When ordered AlP0.5As0.25Sb0.25 (Amm2, No. 38) ((001) biaxial strain, ε = -1.5%) is calculated with r²SCAN, the longest As–X distance (X = first-shell neighbor) is 2.474 Å and the lattice strain Δd/d_0 of the (001) planes is 1.402 %. When CuYTe2 (copper yttrium telluride) (R3m, No. 160) is calculated with GW (G₀W₀@r2SCAN), the computed min. direct gap is 1.106 eV. We ran GGA-PBEsol on ordered Ge0.5Si2Sn0.5C2 (I-4, No. 82) (under uniaxial strain of -0.75% in the [001] direction) and found that its E(ε) − E(0) is 0.503 meV/atom and its uniaxial stress (tension positive) is -1.633 GPa. We ran HSE06 on Ca2SnF8 (calcium tin fluoride) (C2/m, No. 12) (at the lattice parameters of Sr2SnF8) and found that its computed min. direct gap is 6.893 eV. We ran GW (G₀W₀@r2SCAN) on CdSe (cadmium selenide) (R3m, No. 160) and found that its computed band gap is 1.41 eV. In the lab, CdSe (phase not stated) shows a band gap of 1.74 eV (direct, approximate). We ran HSE06 on intermetallic RuPt3 (Cmmm, No. 65) and found that its computed band gap is 0.00 eV. We ran r2SCAN+rVV10 on HgCN2 (mercury(II) cyanamide) (P21/c, No. 14) ((010) biaxial strain, ε = +1.5%) and found that its average volume per atom is 15.3 Å^3/atom. When unstrained HgCN2 (P21/c) is measured, the volume is 15.25 Å³/atom (diffraction). We ran PET-OMAD-S (machine-learned potential) on As1 Br2 Cd3 Cl1 (Pm, No. 6) and found that its min. optical phonon freq. at Γ (imag. as negative) is 23.78 1/cm. When In3GaAl2N6 (indium gallium aluminum nitride) (P3m1, No. 156) is calculated with AM05, the hole conductivity effective mass (directional harmonic mean) is 0.405 m0. We ran HSE06 on Rb2MnI4 (rubidium manganese iodide) (I4/mmm, No. 139) ((001) biaxial strain, ε = -2.25%) and found that its highest Γ-point phonon frequency of the simulation cell is 163.9 1/cm, its largest local magnetic moment (spin contribution) is 4.640 Bohr magnetons, its E(ε) − E(0) is 3.566 meV/atom and its mean in-plane stress σ_∥ (positive = tensile) is -0.606 GPa. When As3 Bi3 Ga1 In5 (P3m1, No. 156) is calculated with PET-MAD-S 1.6 (machine-learned potential) (remark: without LO-TO splitting), the highest-frequency Γ mode without LO–TO splitting is 244 1/cm. We ran r2SCAN+D3(BJ) on white phosphorus (P-1, No. 2) (at 1 GPa) (remark: without LO-TO splitting) and found that its highest-frequency Γ mode without LO–TO splitting is 622 1/cm. Experiment gives P (orthorhombic A17 black phosphorus, Cmce) at ambient pressure a highest zone-centre phonon of 467 cm⁻¹ (Raman). We ran GGA-PBEsol on intermetallic TiW2Ir (P42/mmc, No. 131) and found that its density of electronic states g(E) within roughly 0.2 eV on either side of the Fermi level is 0.919 states/eV per atom, its arithmetic mean of the Voigt and Reuss shear moduli is 130.8 GPa, its Young's modulus (Voigt–Reuss–Hill average) is 340.9 GPa, its C11 is 558.9 GPa, its C12 is 156.1 GPa and its C13 is 162.3 GPa. We ran r²SCAN on BeCdZn2Te4 (beryllium cadmium zinc telluride) (R3m, No. 160) and found that its theoretical density is 5.520 g/cm³, its avg. NN distance r_NN is 2.599 Å, its lattice constant a is 4.312 Å, its lattice parameter c is 42.74 Å and its average distance from the Be site to its 4 nearest neighbors is 2.554 Å. When Sr3CaBr8 (I4/mmm) (+1.5% uniaxial strain along [001]) is calculated with PET-MAD-S 1.6 (machine-learned potential), the E(ε) − E(0) is 1.417 meV/atom and the uniaxial stress (tension positive) is 0.933 GPa. When intermetallic Ti3Ru2Au (P4/mmm, No. 123) is calculated with r²SCAN, the theoretical density is 9.805 g/cm³, the avg. NN distance r_NN is 2.678 Å, the lattice constant a is 3.052 Å, the lattice parameter c is 9.865 Å and the average distance from the Au site to its 8 nearest neighbors is 2.850 Å.